formula; symmetry; system; observed; theory; remark; result
Pd₈Zn₂P; #123; -; -; r²SCAN; -; theoretical band gap 0.00 eV
Ti2MoSb2; I4/mmm; -; -; r²SCAN; -; "density 6.80 g/cm³; energy above competing phases 147 meV/atom; cohesive energy 4.32 eV/atom; states at Fermi level 0.63 per eV per atom"
Pt6Sn2P; P-62m; (10-12) surface; -; r²SCAN; -; work function 4.75 eV
YRu2Si2; I4/mmm; -; -; GGA-PBE; -; "density 6.89 g/cm³; energy above competing phases -152 meV/atom; cohesive energy 6.26 eV/atom; states at Fermi level 0.48 per eV per atom"
BaBe₂O₃; #146; -; -; HSE; -; theoretical least direct gap 5.15 eV
GaSb grown at 700 °C (anion share 0) with Si at a doping level of 10^20.38 cm⁻³; -; -; -; r2SCAN; -; "log10 of the holes per cm³ 20.38; supersaturation -0.0843 eV"
Hf₂SnSb₃; #115; -; -; r2SCAN+rVV10; -; net moment 0.00 μB/atom
GeO2, doped with 10^15 cm⁻³ Ga, grown at 1000 °C with anion share 1 and 10^0 bar of hydrogen, annealed at 1000 °C; -; -; -; HSE (33% exact exchange) with charged-cell correction; hydrogen from H2 or its compound with the anion, whichever gives it the lower chemical potential; acceptor level 0.682 eV
Cs₃As₂Cl₉; #160; -; -; r2SCAN+rVV10; -; net moment 0.00 μB/atom
RbPb₂Cl₅; #140; -; RbPb2Cl5 (monoclinic, P21/c): density 5.041 g/cm³; r2SCAN+rVV10; -; "density 5.06 g/cm³; energy above competing phases 6 meV/atom; cohesive energy 3.39 eV/atom"
ThOI₂; #160; -; -; r2SCAN+rVV10; -; exfoliation energy 15.5 meV/Å²
SrGeSi₃O₉; #188; ion: Cu, by: interstitial; -; the learned potential PET-MAD (on structures that it relaxed and DFT didn't); -; migration barrier for interstitial Cu, by a learned potential 1.38 eV
Sr₃SnSe₄; #166; start: r²SCAN; -; GW (G0W0@r2SCAN); -; theoretical band gap 2.52 eV
La2PCl2; R-3m; -; -; vdW-DF3-opt2; -; volume 28.4 Å³/atom
YSb₂O₄Cl; #123; (001) slab; -; r2SCAN+rVV10; -; "semilocal ionisation energy 6.50 eV; semilocal electron affinity 5.34 eV"
Rb₂CdHfO₄; #10; -; -; r²SCAN; -; electronic permittivity by r2SCAN 3.77
Ge(111) with mixed As/CN/P termination (1/3 ML each) under +0.5% strain; -; -; -; GGA-PBEsol; -; grafting energy 0.299 eV per site
Hf2Se; P63/mmc; (0001) surface, another cut; -; r²SCAN; -; surface energy 1.86 J/m2
CsLaBe₄N₄; #124; -; -; r2SCAN+rVV10; -; volume 12.9 Å³/atom
BaCuN; C2/c; -; -; r2SCAN+rVV10; -; "density 5.86 g/cm³; energy above competing phases -30 meV/atom; cohesive energy 4.24 eV/atom"
Ce(NH2)N; P21; (001) surface; -; r2SCAN+rVV10; -; surface energy 0.68 J/m2
delafossite CuGaO2; R-3m; (01-12) surface; -; r2SCAN+rVV10; -; "semilocal ionisation energy 5.11 eV; semilocal electron affinity 3.74 eV"
CAN-structured SiO₂ molecular sieve under 8 bar at 480 K; -; -; -; PBE-D3(BJ); -; energy above the quartz form 10.4 kJ/mol per T
Ba₂(PO₄)I; #14; -; -; BEEF-vdW; -; energy of formation -2.78 eV/atom
CsBeBN₂; #8; -; -; r2SCAN+rVV10; -; theoretical least direct gap 1.80 eV
NiPtAs; #129; -; -; r²SCAN; -; "density 12.79 g/cm³; cohesive energy 4.56 eV/atom; states at Fermi level 0.791 per eV per atom"
Ca₂AsI; #166; -; -; the study of doping limits (r2SCAN+rVV10, against HSE06's band edges); -; "p-type doping limit above the valence-band top 0.22 eV; n-type doping limit below the conduction-band bottom -0.39 eV; lower doping limit -0.39 eV"
Li₂SiTeO₆; #2; -; -; GGA-PBE; -; net moment 0.00 μB/atom
Na2FeO4; Cmcm; -; -; r2SCAN+U; -; "density 2.94 g/cm³; energy above competing phases 127 meV/atom"
SrNi₂Si₂; #139; (101) slab, spin-restricted; -; r²SCAN; perhaps lowered by a distortion; surface energy 1.09 J/m2
Ti₃As₄Se₂S₄; #164; -; -; r²SCAN; -; volume 23.3 Å³/atom
KLaS₂ (potassium lanthanum sulfide); #166; -; KLaS2 (R-3m): band gap 3.82 eV (doped, band edge in photoluminescence excitation); HSE; -; theoretical band gap 3.51 eV